When Cd$_3$BiNAs$_2$ (P$\bar{6}$m2) (at 4.5 GPa) is calculated with rSCAN, the density of states within about 0.2 eV of the Fermi level is 0.159 states/eV per atom. We ran PBE on an atomically thin sheet of LuLaTe$_6$ and found that its density of states within about 0.2 eV of the Fermi level is 0.290 states/eV per atom. We ran LDA (VWN) on CoAu$_2$InSn (P3m1) and found that its density of states within about 0.2 eV of the Fermi level is 1.284 states/eV per atom, its spin polarisation near the Fermi level is -69.60 % and its largest spin moment on one atom is 1.513 μB. When B2 NiMn (Pm$\bar{3}$m) (-4.5% uniaxial strain along [111]) is calculated with PBEsol, the density of states within about 0.2 eV of the Fermi level is 0.832 states/eV per atom, the mean Fermi velocity is 3.282 10⁵ m/s, the spin polarisation near the Fermi level is -54.16 %, the largest spin moment on one atom is 3.287 μB, the energy relative to the unstrained cell is 26.12 meV/atom and the uniaxial stress, positive in tension is -16.32 GPa. We ran revTPSS on fcc Ir (Fm-3m) (at 3 GPa) and found that its density of states within about 0.2 eV of the Fermi level is 0.901 states/eV per atom, its mean Fermi velocity is 7.966 10⁵ m/s, its Drude plasma energy (mean over directions) is 10.74 eV and its resistivity times mean free path, ρλ (mean over directions) is 3.688 10⁻¹⁶ Ω m². When Ir (Fm-3m) is measured, the product of resistivity and mean free path is 3.8 10⁻¹⁶ Ω m² (film, 295 K, by Fuchs' model, Fuchs-Sondheimer fit of resistivity against thickness). We ran optB88-vdW on lanthanum dihydride (LaH$_2$) (Fm$\bar{3}$m) (on the lattice of LuH2) and found that its density of states within about 0.2 eV of the Fermi level is 0.216 states/eV per atom, its mean Fermi velocity is 7.150 10⁵ m/s, its elastic constant C11 is 178.9 GPa, its elastic constant C12 is 209.0 GPa and its elastic constant C44 is 11.78 GPa. When gallium(III) antimonide (GaSb) (R$\bar{3}$m) is calculated with PBEsol (remark: doubtful), the density of states within about 0.2 eV of the Fermi level is 0.041 states/eV per atom. We ran AM05 on rock-salt tin antimonide (Fm$\bar{3}$m) and found that its density of states within about 0.2 eV of the Fermi level is 0.432 states/eV per atom and its mean Fermi velocity is 13.76 10⁵ m/s. We ran PBE on EuZnS$_2$ (R$\bar{3}$m) (remark: doubtful) and found that its density of states within about 0.2 eV of the Fermi level is 0.336 states/eV per atom and its spin polarisation near the Fermi level is 95.05 %. We ran PBEsol on Hg$_2$CuSn (Fm$\bar{3}$m) and found that its density of states within about 0.2 eV of the Fermi level is 0.457 states/eV per atom and its mean Fermi velocity is 11.66 10⁵ m/s. We ran PBE on SnMoSe$_4$ (P2/m) (on the lattice of SnMoS4) and found that its density of states within about 0.2 eV of the Fermi level is 0.553 states/eV per atom. We ran PBEsol on W$_2$MoN$_3$ (P$\bar{6}$m2) (-2% uniaxial strain along [1-100]) and found that its density of states within about 0.2 eV of the Fermi level is 0.529 states/eV per atom, its energy relative to the unstrained cell is 7.314 meV/atom and its uniaxial stress, positive in tension is -11.49 GPa. We ran revTPSS on MgSiNi$_3$ (Pm$\bar{3}$m) and found that its density of states within about 0.2 eV of the Fermi level is 0.575 states/eV per atom. When GdRh$_5$ (P6/mmm) (on the lattice of GdCo5) is calculated with WC, the density of states within about 0.2 eV of the Fermi level is 0.877 states/eV per atom and the spin polarisation near the Fermi level is 3.18 %. We ran LDA on Au2Bi (Fd-3m) and found that its density of states within about 0.2 eV of the Fermi level is 0.228 states/eV per atom. We ran PW91 on MnNi$_3$ (P4/mmm) and found that its density of states within about 0.2 eV of the Fermi level is 1.267 states/eV per atom, its mean Fermi velocity is 1.900 10⁵ m/s, its spin polarisation near the Fermi level is 39.92 % and its largest spin moment on one atom is 2.756 μB. Measurements on MnNi3 (Cu3Au type, ordered, Pm-3m) find an ordered moment of 3.18 μB (for Mn, 298 K, neutron diffraction). We ran PBE on corundum-type Ti2O3 (R-3c) (+1.5% uniaxial strain along [0001]) (remark: doubtful) and found that its density of states within about 0.2 eV of the Fermi level is 0.470 states/eV per atom. When Si2CGe (P3m1) (-3.6% uniaxial strain along [0001]) is calculated with LAK, the density of states within about 0.2 eV of the Fermi level is 0.101 states/eV per atom, the energy relative to the unstrained cell is 21.74 meV/atom and the uniaxial stress, positive in tension is -12.21 GPa. We ran LDA on Ni2GeSi (Pmc21) (-3% biaxial strain in the (001) plane) and found that its density of states within about 0.2 eV of the Fermi level is 0.252 states/eV per atom, its energy relative to the unstrained cell is 14.12 meV/atom and its mean in-plane stress, positive in tension is -6.282 GPa. We ran LDA on Ba$_2$NbSnO$_6$ (P4/mmm) (+1.5% biaxial strain in the (001) plane) and found that its density of states within about 0.2 eV of the Fermi level is 0.108 states/eV per atom. When Ni$_6$GeSi (P4/mmm) (-3% biaxial strain in the (001) plane) is calculated with PBE (remark: doubtful), the density of states within about 0.2 eV of the Fermi level is 0.449 states/eV per atom. When TaWO$_5$ (Amm2) (on the lattice of RuWO5) is calculated with PBEsol, the density of states within about 0.2 eV of the Fermi level is 0.307 states/eV per atom. When PbAl2SnO6 (P-3m1) is calculated with MS2, the density of states within about 0.2 eV of the Fermi level is 0.108 states/eV per atom. When nickelous oxide (NiO) (P4/nmm) is calculated with rev-vdW-DF2, the density of states within about 0.2 eV of the Fermi level is 0.824 states/eV per atom, the mean Fermi velocity is 2.008 10⁵ m/s, the spin polarisation near the Fermi level is -7.50 % and the largest spin moment on one atom is 0.065 μB. When NiO (Fm-3m) is measured, the ordered moment is 1.81 μB (single crystal, for Ni, form factor extrapolated to Q = 0, neutron diffraction). When Ta$_2$CSi (R$\bar{3}$m) is calculated with r2SCAN, the density of states within about 0.2 eV of the Fermi level is 0.633 states/eV per atom and the mean Fermi velocity is 5.320 10⁵ m/s. When Fe$_7$Co (Cmmm) is calculated with SCAN, the density of states within about 0.2 eV of the Fermi level is 0.651 states/eV per atom, the spin polarisation near the Fermi level is -55.64 % and the largest spin moment on one atom is 2.679 μB. When SrSnGe2 (P4/mmm) (at 0.5 GPa) is calculated with LDA (remark: doubtful), the density of states within about 0.2 eV of the Fermi level is 0.512 states/eV per atom and the mean Fermi velocity is 5.506 10⁵ m/s. We ran PBEsol on Al$_2$NP (P$\bar{4}$m2) (+2.4% biaxial strain in the (110) plane, other dimensions held) (remark: doubtful) and found that its density of states within about 0.2 eV of the Fermi level is 0.097 states/eV per atom. When cubic scandium(III) nitride (-3% biaxial strain in the (001) plane, other dimensions held) is calculated with PBE, the density of states within about 0.2 eV of the Fermi level is 0.031 states/eV per atom, the energy relative to the unstrained cell is 35.95 meV/atom and the mean in-plane stress, positive in tension is -17.93 GPa. We ran LDA on ScYN2 (R-3m) (on the lattice of ScInN2) and found that its density of states within about 0.2 eV of the Fermi level is 0.037 states/eV per atom. We ran PBE on TaVC$_2$ (P$\bar{6}$m2) and found that its density of states within about 0.2 eV of the Fermi level is 0.573 states/eV per atom and its mean Fermi velocity is 4.425 10⁵ m/s. When divanadium trioxide (V$_2$O$_3$) (R$\bar{3}$m) is calculated with PBE+rVV10L, the density of states within about 0.2 eV of the Fermi level is 0.455 states/eV per atom.